Relaxed structures from a DFT study of Pt on Mo's site in MoTe2 (P63/mmc)

They can include metastable forms and reference structures, such as a clean host or a free molecule. Learned potentials proposed many of the starting structures, and made any amorphous part.

A periodic cell (Mo37PtTe76, charge +1, atomic moments summing to 0.9 μB), relaxed in r2SCAN+rVV10:
114
Lattice="-12.3977 -9.2029 0 -14.1688 6.1353 0 -7.0844 0 -14.1809" pbc="T T T"
Te -23.102 -5.085 -12.465
Te -17.737 -2.054 -12.462
Te -21.289 -2.012 -12.473
Te -10.659 -2.045 -12.475
Te -12.414 1.006 -12.468
Te -17.68 4.028 -12.47
Te -17.617 -8.296 -12.42
Te -26.592 -5.153 -12.411
Te -15.969 -5.137 -12.426
Te -28.311 -2.078 -12.437
Te -14.177 -2.054 -12.396
Te -24.811 -2.038 -12.419
Te -26.587 1.021 -12.434
Te -23.062 1.034 -12.43
Te -19.505 0.997 -12.405
Te -15.957 0.987 -12.434
Te -21.264 4.072 -12.438
Te -19.572 -5.086 -12.327
Te -8.798 1.099 -12.237
Mo -15.898 -7.203 -10.628
Pt -19.184 -7.135 -10.627
Mo -28.37 -4.121 -10.629
Mo -24.827 -4.096 -10.631
Mo -14.19 -4.129 -10.629
Mo -21.447 -3.986 -10.63
Mo -17.716 -4.045 -10.628
Mo -19.504 -1.08 -10.631
Mo -8.914 -1.137 -10.627
Mo -26.581 -1.017 -10.629
Mo -23.023 -1.002 -10.631
Mo -15.994 -1.044 -10.63
Mo -12.365 -1.003 -10.628
Mo -21.293 2.042 -10.631
Mo -17.706 2.027 -10.63
Mo -14.178 1.973 -10.629
Mo -24.831 2.069 -10.63
Mo -10.781 2.135 -10.628
Mo -19.427 4.966 -10.63
Te -8.799 1.1 -9.018
Te -19.572 -5.086 -8.928
Te -14.178 -2.053 -8.862
Te -19.505 0.996 -8.857
Te -17.615 -8.299 -8.837
Te -23.102 -5.083 -8.793
Te -15.967 -5.138 -8.83
Te -12.416 -5.114 -8.824
Te -28.311 -2.078 -8.819
Te -17.738 -2.052 -8.798
Te -24.81 -2.039 -8.842
Te -21.289 -2.011 -8.79
Te -10.659 -2.047 -8.782
Te -23.06 1.033 -8.831
Te -15.957 0.986 -8.825
Te -12.413 1.006 -8.788
Te -17.681 4.026 -8.79
Te -21.261 4.069 -8.821
Te -14.192 4.05 -8.848
Te -19.479 -7.159 -5.336
Te -15.939 -7.159 -5.334
Te -12.396 -7.158 -5.337
Te -24.802 -4.089 -5.334
Te -21.253 -4.089 -5.337
Te -17.715 -4.092 -5.339
Te -14.172 -4.088 -5.335
Te -10.627 -4.092 -5.333
Te -23.029 -1.021 -5.33
Te -19.484 -1.018 -5.335
Te -15.94 -1.022 -5.336
Te -12.399 -1.025 -5.335
Te -8.854 -1.017 -5.338
Te -5.311 -1.023 -5.331
Te -21.258 2.042 -5.333
Te -17.714 2.046 -5.332
Te -14.172 2.049 -5.336
Te -10.619 2.042 -5.341
Te -15.939 5.111 -5.332
Mo -14.165 -8.178 -3.54
Mo -23.025 -5.114 -3.544
Mo -19.483 -5.115 -3.541
Mo -15.943 -5.112 -3.54
Mo -12.4 -5.114 -3.54
Mo -8.859 -5.113 -3.532
Mo -24.798 -2.044 -3.536
Mo -21.254 -2.044 -3.539
Mo -17.713 -2.045 -3.542
Mo -14.171 -2.045 -3.538
Mo -10.626 -2.044 -3.54
Mo -7.087 -2.046 -3.541
Mo -19.486 1.025 -3.536
Mo -15.94 1.023 -3.539
Mo -12.397 1.025 -3.545
Mo -8.852 1.024 -3.537
Mo -5.312 1.024 -3.536
Mo -17.709 4.092 -3.534
Mo -14.172 4.091 -3.534
Te -15.935 -7.157 -1.742
Te -12.397 -7.156 -1.74
Te -24.793 -4.094 -1.743
Te -21.254 -4.093 -1.747
Te -17.715 -4.089 -1.745
Te -14.17 -4.092 -1.743
Te -10.633 -4.089 -1.74
Te -7.087 -4.088 -1.739
Te -23.025 -1.026 -1.738
Te -19.482 -1.023 -1.743
Te -15.944 -1.022 -1.743
Te -12.397 -1.019 -1.747
Te -8.855 -1.023 -1.743
Te -5.316 -1.024 -1.743
Te -17.71 2.044 -1.742
Te -14.168 2.042 -1.743
Te -10.628 2.044 -1.747
Te -7.083 2.046 -1.74
Te -15.94 5.12 -1.737

A periodic cell (Mo37PtTe76, charge +1, atomic moments summing to 0.9 μB), relaxed in r2SCAN+rVV10:
114
Lattice="-12.3977 -9.2029 0 -14.1688 6.1353 0 -7.0844 0 -14.1809" pbc="T T T"
Te -28.282 -2.065 -12.476
Te -10.663 -2.063 -12.475
Te -21.236 -1.994 -12.475
Te -17.699 -1.998 -12.482
Te -12.426 1.003 -12.48
Te -17.662 4.078 -12.48
Te -26.554 -5.112 -12.421
Te -23.02 -5.105 -12.442
Te -19.469 -5.053 -12.356
Te -15.92 -5.106 -12.442
Te -24.773 -2.037 -12.433
Te -14.162 -2.044 -12.419
Te -26.558 1.015 -12.436
Te -23.024 1.033 -12.432
Te -19.47 1.035 -12.419
Te -15.931 1.028 -12.437
Te -21.248 4.088 -12.444
Te -17.66 -8.193 -12.334
Te -8.874 1.01 -12.325
Pt -19.463 -7.121 -10.636
Mo -15.781 -7.149 -10.635
Mo -28.342 -4.08 -10.636
Mo -24.778 -4.08 -10.638
Mo -14.152 -4.098 -10.636
Mo -21.315 -3.971 -10.638
Mo -17.624 -3.97 -10.638
Mo -8.913 -1.148 -10.636
Mo -26.554 -1.034 -10.636
Mo -22.993 -1.013 -10.637
Mo -19.461 -1.033 -10.637
Mo -15.954 -1.016 -10.637
Mo -12.379 -1.007 -10.636
Mo -14.152 2.025 -10.638
Mo -24.805 2.057 -10.637
Mo -21.254 2.056 -10.637
Mo -17.683 2.072 -10.637
Mo -10.758 2.053 -10.637
Mo -19.412 4.988 -10.637
Te -17.661 -8.195 -8.938
Te -19.469 -5.052 -8.918
Te -14.162 -2.044 -8.854
Te -19.469 1.032 -8.854
Te -8.874 1.011 -8.948
Te -14.155 4.09 -8.853
Te -23.021 -5.104 -8.834
Te -15.921 -5.106 -8.831
Te -12.388 -5.12 -8.838
Te -28.281 -2.066 -8.796
Te -10.663 -2.064 -8.798
Te -24.772 -2.038 -8.841
Te -21.236 -1.994 -8.8
Te -17.698 -1.999 -8.793
Te -23.023 1.032 -8.842
Te -15.93 1.027 -8.838
Te -12.426 1.003 -8.794
Te -21.246 4.088 -8.829
Te -17.663 4.077 -8.793
Te -19.48 -7.158 -5.346
Te -15.94 -7.158 -5.343
Te -12.396 -7.158 -5.341
Te -24.798 -4.089 -5.341
Te -21.253 -4.088 -5.345
Te -17.71 -4.09 -5.345
Te -14.168 -4.089 -5.341
Te -10.626 -4.093 -5.339
Te -23.026 -1.022 -5.339
Te -19.482 -1.019 -5.341
Te -15.937 -1.021 -5.34
Te -12.398 -1.025 -5.339
Te -8.856 -1.02 -5.345
Te -5.311 -1.019 -5.344
Te -21.256 2.043 -5.342
Te -17.712 2.046 -5.341
Te -10.624 2.044 -5.348
Te -14.17 2.05 -5.341
Te -15.938 5.112 -5.337
Mo -7.085 -2.045 -3.551
Mo -14.169 -8.178 -3.546
Mo -23.025 -5.113 -3.549
Mo -19.481 -5.113 -3.549
Mo -15.94 -5.112 -3.546
Mo -12.398 -5.113 -3.544
Mo -8.857 -5.114 -3.541
Mo -24.797 -2.045 -3.544
Mo -21.254 -2.044 -3.546
Mo -17.711 -2.045 -3.548
Mo -14.17 -2.045 -3.543
Mo -10.626 -2.045 -3.546
Mo -19.483 1.025 -3.545
Mo -15.94 1.024 -3.545
Mo -12.398 1.025 -3.549
Mo -8.854 1.025 -3.548
Mo -5.314 1.025 -3.545
Mo -17.712 4.091 -3.545
Mo -14.169 4.092 -3.54
Te -21.252 -4.092 -1.755
Te -17.711 -4.09 -1.751
Te -19.48 -1.021 -1.751
Te -12.396 -1.019 -1.752
Te -8.852 -1.021 -1.753
Te -5.316 -1.022 -1.753
Te -10.626 2.044 -1.753
Te -7.084 2.048 -1.75
Te -15.939 -7.157 -1.748
Te -12.397 -7.158 -1.746
Te -24.792 -4.09 -1.746
Te -14.167 -4.092 -1.746
Te -10.628 -4.09 -1.746
Te -7.084 -4.088 -1.749
Te -23.026 -1.026 -1.744
Te -15.941 -1.022 -1.748
Te -17.711 2.045 -1.75
Te -14.167 2.044 -1.748
Te -15.941 5.117 -1.746

A periodic cell (Mo17PtTe36, charge +1, atomic moments summing to 0.7 μB), relaxed in r2SCAN+rVV10 with forces of up to 0.20 eV/Å left:
54
Lattice="10.6266 0 0 5.3133 9.2029 0 0 0 14.1809" pbc="T T T"
Te 5.341 1.03 1.627
Te 8.88 7.285 1.613
Te 12.423 7.275 1.631
Te 3.565 4.146 1.689
Te 7.061 4.16 1.659
Te 10.605 4.335 1.658
Te 1.862 1.14 1.82
Te 8.82 1.183 1.821
Te 5.345 7.272 1.796
Mo 8.721 5.298 3.437
Mo 12.484 5.283 3.436
Mo 3.76 2.105 3.534
Mo 6.899 2.143 3.534
Mo 5.335 5.116 3.507
Mo 7.256 8.231 3.544
Mo 10.648 8.204 3.499
Mo 14.075 8.255 3.533
Pt 10.656 1.504 3.688
Te 10.618 3.982 4.956
Te 3.527 4.169 5.296
Te 7.1 4.18 5.323
Te 5.34 7.234 5.261
Te 12.381 7.173 5.343
Te 1.98 1.034 5.364
Te 5.34 1.005 5.415
Te 8.698 1.071 5.355
Te 8.933 7.165 5.374
Te 10.615 2.05 8.788
Te 3.535 2.054 8.805
Te 7.067 2.054 8.805
Te 5.299 5.12 8.797
Te 8.847 5.111 8.8
Te 12.381 5.111 8.797
Te 7.072 8.181 8.796
Te 10.618 8.183 8.81
Te 14.156 8.182 8.794
Mo 1.76 1.031 10.588
Mo 5.306 1.032 10.598
Mo 8.852 1.031 10.587
Mo 3.535 4.101 10.595
Mo 7.072 4.103 10.595
Mo 10.619 4.091 10.596
Mo 5.304 7.167 10.591
Mo 8.845 7.163 10.593
Mo 12.395 7.159 10.595
Te 3.528 2.048 12.388
Te 7.078 2.049 12.386
Te 10.615 2.043 12.389
Te 5.3 5.122 12.39
Te 8.844 5.114 12.387
Te 12.385 5.112 12.391
Te 7.069 8.187 12.386
Te 10.619 8.18 12.38
Te 14.161 8.188 12.388

A periodic cell (Mo17PtTe36, atomic moments summing to 1.8 μB), relaxed in r2SCAN+rVV10:
54
Lattice="10.6266 0 0 5.3133 9.2029 0 0 0 14.1809" pbc="T T T"
Te 5.296 0.98 1.638
Te 8.892 7.22 1.635
Te 5.323 7.129 1.732
Te 12.368 7.192 1.676
Te 1.809 0.954 1.829
Te 3.53 4.077 1.783
Te 7.123 4.078 1.803
Te 10.599 4.167 1.834
Te 8.873 1.026 1.915
Mo 3.663 1.981 3.548
Mo 6.884 1.97 3.548
Pt 10.765 2.117 3.548
Mo 5.318 5.125 3.547
Mo 12.419 5.258 3.548
Mo 8.828 5.359 3.548
Mo 7.143 8.009 3.548
Mo 14.126 8.02 3.547
Mo 10.611 8.205 3.548
Te 8.873 1.026 5.18
Te 1.81 0.954 5.269
Te 3.53 4.077 5.312
Te 7.124 4.077 5.29
Te 10.599 4.167 5.261
Te 5.324 7.127 5.364
Te 12.37 7.194 5.421
Te 5.296 0.979 5.458
Te 8.892 7.22 5.46
Te 3.535 2.044 8.847
Te 7.085 2.043 8.846
Te 10.623 2.044 8.842
Te 5.31 5.105 8.843
Te 8.852 5.108 8.847
Te 12.395 5.107 8.844
Te 7.077 8.178 8.849
Te 14.169 8.18 8.845
Te 10.626 8.181 8.856
Mo 1.767 1.027 10.641
Mo 5.315 1.031 10.641
Mo 8.86 1.026 10.64
Mo 3.542 4.092 10.64
Mo 7.084 4.091 10.641
Mo 10.628 4.09 10.64
Mo 5.312 7.154 10.639
Mo 8.854 7.158 10.64
Mo 12.405 7.156 10.638
Te 3.536 2.044 12.434
Te 7.086 2.042 12.437
Te 10.623 2.043 12.438
Te 5.309 5.106 12.438
Te 8.852 5.108 12.433
Te 12.394 5.108 12.435
Te 7.077 8.177 12.43
Te 10.628 8.178 12.422
Te 14.169 8.179 12.433

A periodic cell (Mo17PtTe36, charge +2), relaxed in HSE06:
54
Lattice="10.6266 0 0 5.3133 9.2029 0 0 0 14.1809" pbc="T T T"
Te 8.905 7.189 1.63
Te 5.332 1.003 1.719
Te 7.076 4.101 1.735
Te 5.32 7.142 1.731
Te 12.386 7.184 1.718
Te 1.833 0.892 1.84
Te 3.539 4.092 1.815
Te 10.544 4.214 1.838
Te 8.965 1.081 1.945
Mo 3.614 1.98 3.544
Mo 6.98 2.102 3.545
Pt 10.891 2.203 3.545
Mo 5.373 5.146 3.545
Mo 12.374 5.211 3.545
Mo 8.684 5.321 3.545
Mo 7.175 7.927 3.544
Mo 14.172 8.05 3.544
Mo 10.617 8.177 3.545
Te 8.966 1.08 5.145
Te 1.832 0.892 5.249
Te 3.539 4.091 5.274
Te 10.544 4.214 5.25
Te 5.33 1.002 5.37
Te 7.078 4.1 5.355
Te 5.32 7.141 5.358
Te 12.387 7.184 5.371
Te 8.905 7.189 5.459
Te 3.547 2.048 8.863
Te 10.636 2.05 8.865
Te 7.095 2.05 8.866
Te 5.316 5.113 8.868
Te 8.86 5.116 8.868
Te 12.405 5.115 8.863
Te 7.09 8.185 8.869
Te 10.639 8.189 8.874
Te 14.178 8.188 8.865
Mo 1.782 1.033 10.636
Mo 5.326 1.039 10.635
Mo 8.871 1.033 10.635
Mo 3.548 4.095 10.635
Mo 7.094 4.097 10.636
Mo 10.64 4.098 10.634
Mo 5.323 7.165 10.634
Mo 8.867 7.166 10.635
Mo 12.416 7.163 10.635
Te 3.548 2.049 12.408
Te 7.095 2.049 12.405
Te 10.636 2.051 12.405
Te 5.315 5.114 12.402
Te 8.862 5.115 12.401
Te 12.403 5.115 12.407
Te 7.089 8.183 12.402
Te 10.64 8.187 12.396
Te 14.178 8.187 12.404

A periodic cell (Mo17PtTe36, charge +1, net moment 1 μB), relaxed in HSE06 with forces of up to 0.15 eV/Å left:
54
Lattice="10.6266 0 0 5.3133 9.2029 0 0 0 14.1809" pbc="T T T"
Te 8.913 7.202 1.618
Te 5.32 0.994 1.702
Te 12.38 7.179 1.718
Te 1.842 0.901 1.825
Te 3.524 4.078 1.807
Te 7.083 4.103 1.773
Te 10.544 4.208 1.836
Te 5.33 7.142 1.764
Te 8.982 1.096 1.959
Mo 3.616 1.978 3.545
Mo 6.948 2.038 3.545
Pt 10.927 2.205 3.545
Mo 5.327 5.117 3.544
Mo 12.377 5.204 3.545
Mo 8.72 5.353 3.545
Mo 7.2 7.971 3.545
Mo 14.128 8.066 3.544
Mo 10.615 8.175 3.545
Te 8.982 1.096 5.13
Te 1.842 0.901 5.265
Te 3.525 4.078 5.282
Te 7.084 4.103 5.316
Te 10.544 4.208 5.252
Te 5.33 7.141 5.325
Te 5.319 0.993 5.386
Te 12.381 7.179 5.372
Te 8.913 7.202 5.471
Te 3.547 2.048 8.863
Te 7.095 2.05 8.865
Te 10.636 2.051 8.864
Te 5.314 5.113 8.865
Te 8.859 5.115 8.868
Te 12.404 5.116 8.862
Te 7.088 8.184 8.868
Te 10.638 8.189 8.873
Te 14.178 8.188 8.863
Mo 1.782 1.032 10.636
Mo 5.326 1.038 10.635
Mo 8.871 1.034 10.635
Mo 3.548 4.095 10.635
Mo 7.092 4.097 10.636
Mo 10.638 4.098 10.634
Mo 5.321 7.164 10.634
Mo 8.866 7.166 10.635
Mo 12.415 7.164 10.634
Te 3.548 2.049 12.408
Te 7.096 2.05 12.406
Te 10.636 2.051 12.405
Te 5.313 5.114 12.404
Te 8.86 5.114 12.402
Te 12.403 5.116 12.407
Te 7.088 8.182 12.402
Te 10.639 8.187 12.397
Te 14.178 8.188 12.405

A periodic cell (Mo17PtTe36, net moment 2 μB), relaxed in HSE06:
54
Lattice="10.6266 0 0 5.3133 9.2029 0 0 0 14.1809" pbc="T T T"
Te 8.93 7.179 1.573
Te 5.309 0.976 1.696
Te 12.349 7.154 1.682
Te 1.828 0.907 1.831
Te 3.521 4.079 1.801
Te 7.075 4.096 1.778
Te 10.532 4.199 1.838
Te 5.322 7.197 1.841
Te 8.941 1.085 1.949
Mo 3.618 1.972 3.541
Mo 6.921 2.007 3.542
Pt 10.89 2.196 3.541
Mo 5.318 5.095 3.541
Mo 12.367 5.202 3.542
Mo 8.735 5.362 3.542
Mo 7.339 7.993 3.542
Mo 10.609 8.144 3.542
Mo 13.993 8.078 3.542
Te 8.942 1.085 5.135
Te 10.532 4.198 5.244
Te 5.322 7.195 5.243
Te 1.827 0.908 5.252
Te 3.521 4.078 5.282
Te 7.075 4.095 5.305
Te 5.308 0.976 5.386
Te 12.349 7.154 5.403
Te 8.929 7.18 5.51
Te 3.536 2.041 8.859
Te 7.082 2.044 8.861
Te 10.623 2.042 8.86
Te 5.303 5.108 8.857
Te 8.845 5.106 8.866
Te 12.392 5.108 8.86
Te 7.075 8.177 8.864
Te 10.626 8.181 8.87
Te 14.166 8.18 8.859
Mo 1.77 1.024 10.633
Mo 5.314 1.03 10.632
Mo 8.858 1.025 10.632
Mo 3.539 4.089 10.632
Mo 7.076 4.091 10.633
Mo 10.626 4.089 10.632
Mo 5.309 7.155 10.631
Mo 8.852 7.159 10.632
Mo 12.403 7.157 10.632
Te 3.536 2.042 12.406
Te 7.083 2.043 12.405
Te 10.623 2.042 12.404
Te 5.302 5.109 12.407
Te 8.847 5.106 12.399
Te 12.392 5.107 12.405
Te 7.074 8.176 12.401
Te 10.627 8.18 12.394
Te 14.166 8.18 12.404

A periodic cell (Mo17PtTe36, charge -1, net moment 1 μB), relaxed in HSE06 with forces of up to 0.13 eV/Å left:
54
Lattice="10.6266 0 0 5.3133 9.2029 0 0 0 14.1809" pbc="T T T"
Te 5.337 0.925 1.632
Te 2.002 0.93 1.674
Te 8.637 0.951 1.665
Te 8.935 7.065 1.748
Te 12.338 7.089 1.723
Te 3.482 4.097 1.844
Te 7.112 4.122 1.815
Te 5.31 7.157 1.788
Te 10.613 3.812 2.189
Pt 10.619 1.296 3.276
Mo 3.764 1.968 3.51
Mo 6.909 2.034 3.505
Mo 7.208 8.151 3.483
Mo 14.043 8.16 3.495
Mo 5.311 5.101 3.553
Mo 10.642 8.169 3.562
Mo 8.794 5.21 3.683
Mo 12.388 5.258 3.654
Te 1.81 1.086 5.153
Te 8.834 1.108 5.164
Te 5.314 7.221 5.231
Te 3.538 4.052 5.305
Te 5.342 0.965 5.423
Te 7.033 4.075 5.351
Te 12.409 7.243 5.416
Te 8.853 7.255 5.395
Te 10.592 4.359 5.562
Te 8.845 5.112 8.85
Te 3.538 2.043 8.864
Te 7.086 2.044 8.867
Te 10.625 2.039 8.863
Te 5.31 5.12 8.856
Te 12.4 5.11 8.851
Te 7.078 8.184 8.866
Te 10.626 8.176 8.862
Te 14.172 8.186 8.863
Mo 1.774 1.027 10.642
Mo 5.316 1.023 10.632
Mo 8.861 1.027 10.642
Mo 3.547 4.096 10.632
Mo 7.082 4.099 10.634
Mo 10.627 4.096 10.62
Mo 5.314 7.161 10.638
Mo 8.856 7.154 10.63
Mo 12.404 7.156 10.63
Te 3.547 2.05 12.404
Te 7.078 2.049 12.403
Te 10.627 2.051 12.41
Te 5.309 5.113 12.411
Te 8.858 5.105 12.402
Te 12.39 5.105 12.4
Te 7.086 8.173 12.408
Te 10.625 8.169 12.398
Te 14.164 8.176 12.409

A periodic cell (Mo17PtTe36, charge -2), relaxed in HSE06:
54
Lattice="10.6266 0 0 5.3133 9.2029 0 0 0 14.1809" pbc="T T T"
Te 2.018 0.934 1.659
Te 5.325 0.94 1.703
Te 8.625 0.974 1.69
Te 12.344 7.057 1.742
Te 3.515 4.121 1.818
Te 7.076 4.151 1.789
Te 8.937 7.039 1.763
Te 5.327 7.189 1.801
Te 10.609 3.766 2.203
Pt 10.642 1.238 3.278
Mo 3.691 2.057 3.519
Mo 6.918 2.118 3.521
Mo 7.242 8.17 3.489
Mo 14.028 8.158 3.501
Mo 5.304 5.132 3.557
Mo 12.418 5.189 3.648
Mo 10.651 8.116 3.564
Mo 8.764 5.152 3.663
Te 8.843 1.144 5.143
Te 1.807 1.095 5.168
Te 5.328 7.249 5.233
Te 3.562 4.086 5.328
Te 5.327 0.97 5.364
Te 7.012 4.111 5.368
Te 8.859 7.2 5.38
Te 12.41 7.197 5.401
Te 10.596 4.278 5.544
Te 8.846 5.111 8.842
Te 12.397 5.11 8.844
Te 3.54 2.045 8.861
Te 7.084 2.046 8.865
Te 10.625 2.04 8.859
Te 5.309 5.125 8.852
Te 7.079 8.185 8.865
Te 10.626 8.177 8.856
Te 14.171 8.188 8.86
Mo 1.775 1.03 10.641
Mo 5.315 1.023 10.632
Mo 8.86 1.028 10.641
Mo 3.546 4.098 10.631
Mo 7.081 4.102 10.634
Mo 10.625 4.095 10.619
Mo 5.313 7.164 10.637
Mo 8.858 7.15 10.628
Mo 12.403 7.156 10.627
Te 3.549 2.052 12.406
Te 7.078 2.05 12.405
Te 10.626 2.051 12.411
Te 5.307 5.117 12.412
Te 8.857 5.104 12.405
Te 12.388 5.106 12.4
Te 7.089 8.174 12.407
Te 10.626 8.17 12.4
Te 14.162 8.178 12.411

A periodic cell (Mo17PtTe36, charge -2), relaxed in HSE06 with forces of up to 0.10 eV/Å left:
54
Lattice="10.6266 0 0 5.3133 9.2029 0 0 0 14.1809" pbc="T T T"
Te 5.332 0.925 1.649
Te 1.999 0.926 1.65
Te 8.656 0.973 1.667
Te 8.938 7.068 1.744
Te 12.342 7.092 1.722
Te 7.102 4.125 1.826
Te 5.313 7.165 1.803
Te 3.475 4.097 1.851
Te 10.607 3.791 2.199
Pt 10.645 1.262 3.289
Mo 3.723 1.954 3.511
Mo 6.911 2.018 3.513
Mo 7.23 8.171 3.486
Mo 14.033 8.182 3.5
Mo 5.3 5.111 3.555
Mo 10.649 8.146 3.562
Mo 8.811 5.229 3.668
Mo 12.371 5.27 3.653
Te 1.802 1.078 5.179
Te 8.858 1.134 5.167
Te 5.319 7.228 5.224
Te 3.528 4.056 5.295
Te 7.037 4.079 5.331
Te 5.332 0.961 5.407
Te 8.857 7.244 5.397
Te 12.411 7.244 5.416
Te 10.597 4.315 5.564
Te 8.844 5.111 8.844
Te 12.401 5.111 8.845
Te 3.54 2.046 8.861
Te 7.084 2.046 8.865
Te 10.625 2.039 8.86
Te 5.309 5.121 8.852
Te 7.078 8.186 8.863
Te 10.626 8.178 8.858
Te 14.172 8.187 8.86
Mo 1.775 1.028 10.641
Mo 5.314 1.023 10.632
Mo 8.859 1.027 10.641
Mo 3.546 4.097 10.634
Mo 7.08 4.1 10.635
Mo 10.625 4.096 10.617
Mo 5.313 7.161 10.636
Mo 8.857 7.151 10.628
Mo 12.402 7.156 10.628
Te 7.078 2.05 12.405
Te 3.549 2.051 12.407
Te 10.626 2.052 12.41
Te 5.308 5.116 12.414
Te 8.859 5.104 12.404
Te 12.387 5.105 12.402
Te 7.088 8.174 12.407
Te 10.625 8.17 12.399
Te 14.164 8.177 12.409

A periodic cell (Mo17PtTe36), relaxed in HSE06:
54
Lattice="10.6266 0 0 5.3133 9.2029 0 0 0 14.1809" pbc="T T T"
Te 12.374 7.188 1.624
Te 1.895 0.923 1.732
Te 5.34 0.986 1.735
Te 7.017 4.143 1.741
Te 8.914 7.158 1.711
Te 3.492 4.081 1.81
Te 5.316 7.187 1.794
Te 8.888 1.063 1.943
Te 10.599 4.083 1.933
Pt 10.894 1.941 3.541
Mo 3.588 1.975 3.541
Mo 6.953 2.148 3.542
Mo 5.283 5.129 3.542
Mo 8.7 5.209 3.543
Mo 12.41 5.332 3.542
Mo 14.029 8.046 3.542
Mo 7.182 8.111 3.541
Mo 10.692 8.133 3.541
Te 8.89 1.066 5.139
Te 10.601 4.083 5.149
Te 5.339 0.986 5.347
Te 3.492 4.08 5.275
Te 7.018 4.141 5.344
Te 5.316 7.188 5.29
Te 1.895 0.923 5.351
Te 8.915 7.16 5.371
Te 12.376 7.191 5.459
Te 3.538 2.048 8.861
Te 7.081 2.05 8.862
Te 10.623 2.046 8.858
Te 5.301 5.115 8.858
Te 8.848 5.11 8.861
Te 12.389 5.112 8.86
Te 7.079 8.178 8.865
Te 10.622 8.185 8.868
Te 14.167 8.187 8.86
Mo 1.77 1.028 10.632
Mo 5.314 1.032 10.634
Mo 8.859 1.032 10.632
Mo 3.538 4.097 10.633
Mo 7.077 4.099 10.633
Mo 10.624 4.091 10.632
Mo 5.309 7.161 10.632
Mo 8.855 7.159 10.633
Mo 12.4 7.163 10.631
Te 3.538 2.048 12.404
Te 7.083 2.049 12.404
Te 10.623 2.046 12.405
Te 5.301 5.116 12.406
Te 8.85 5.11 12.404
Te 12.388 5.112 12.403
Te 7.079 8.179 12.4
Te 10.624 8.182 12.397
Te 14.166 8.187 12.402

A periodic cell (Mo17PtTe36, charge -2, net moment 2 μB), relaxed in HSE06 with forces of up to 0.11 eV/Å left:
54
Lattice="10.6266 0 0 5.3133 9.2029 0 0 0 14.1809" pbc="T T T"
Te 8.917 7.231 1.596
Te 1.912 0.863 1.695
Te 5.39 1.006 1.714
Te 10.586 4.33 1.67
Te 3.549 4.093 1.796
Te 5.274 7.165 1.823
Te 12.432 7.266 1.754
Te 7.14 4.031 1.881
Te 9.117 1.158 2.194
Pt 11.283 2.447 3.312
Mo 3.611 1.943 3.5
Mo 12.348 5.229 3.494
Mo 8.848 5.402 3.517
Mo 7.213 7.992 3.52
Mo 6.944 1.919 3.648
Mo 5.311 5.116 3.558
Mo 10.597 8.208 3.555
Mo 14.082 8.092 3.661
Te 1.694 0.95 5.158
Te 3.491 4.065 5.237
Te 10.546 4.098 5.179
Te 7.15 4.09 5.264
Te 5.345 7.125 5.338
Te 5.227 0.989 5.422
Te 12.327 7.122 5.392
Te 8.888 7.212 5.457
Te 8.661 0.887 5.578
Te 7.085 2.049 8.839
Te 14.173 8.178 8.835
Te 3.533 2.046 8.853
Te 10.63 2.05 8.862
Te 5.313 5.106 8.856
Te 8.857 5.111 8.856
Te 12.397 5.108 8.852
Te 7.08 8.185 8.858
Te 10.627 8.182 8.859
Mo 1.778 1.026 10.637
Mo 5.319 1.038 10.623
Mo 8.851 1.02 10.614
Mo 3.542 4.089 10.629
Mo 7.091 4.089 10.632
Mo 10.632 4.102 10.637
Mo 5.312 7.16 10.629
Mo 8.855 7.159 10.629
Mo 12.415 7.159 10.622
Te 3.546 2.045 12.409
Te 7.092 2.039 12.402
Te 10.618 2.043 12.401
Te 5.313 5.109 12.404
Te 8.85 5.112 12.404
Te 12.405 5.119 12.406
Te 7.078 8.175 12.401
Te 10.637 8.184 12.387
Te 14.17 8.187 12.402

A periodic cell (Mo17PtTe36, charge -1, net moment 3 μB), relaxed in HSE06:
54
Lattice="10.6266 0 0 5.3133 9.2029 0 0 0 14.1809" pbc="T T T"
Te 5.291 0.962 1.64
Te 8.923 7.198 1.6
Te 12.334 7.169 1.639
Te 3.534 4.087 1.808
Te 7.13 4.082 1.836
Te 5.325 7.203 1.839
Te 1.816 0.97 1.864
Te 8.842 1.017 1.926
Te 10.603 4.163 1.866
Mo 6.852 1.94 3.541
Mo 3.69 1.98 3.541
Pt 10.726 2.106 3.542
Mo 5.314 5.112 3.542
Mo 12.42 5.279 3.543
Mo 8.838 5.387 3.542
Mo 7.309 8.034 3.541
Mo 13.958 8.032 3.543
Mo 10.616 8.172 3.542
Te 1.817 0.969 5.221
Te 8.843 1.018 5.158
Te 7.13 4.081 5.246
Te 10.602 4.163 5.218
Te 5.327 7.201 5.246
Te 3.534 4.086 5.276
Te 5.29 0.962 5.442
Te 12.334 7.17 5.447
Te 8.922 7.199 5.484
Te 3.538 2.046 8.859
Te 7.084 2.046 8.859
Te 10.624 2.044 8.859
Te 5.31 5.109 8.854
Te 8.85 5.108 8.861
Te 12.397 5.108 8.858
Te 7.078 8.179 8.86
Te 10.626 8.183 8.869
Te 14.17 8.181 8.858
Mo 1.771 1.026 10.632
Mo 5.315 1.033 10.633
Mo 8.859 1.027 10.632
Mo 3.545 4.093 10.632
Mo 7.083 4.094 10.633
Mo 10.629 4.091 10.632
Mo 5.314 7.157 10.631
Mo 8.854 7.158 10.632
Mo 12.406 7.157 10.631
Te 3.537 2.046 12.406
Te 7.085 2.045 12.406
Te 10.624 2.044 12.405
Te 5.309 5.111 12.41
Te 8.851 5.108 12.404
Te 12.396 5.108 12.405
Te 7.078 8.178 12.403
Te 10.628 8.179 12.395
Te 14.17 8.179 12.404
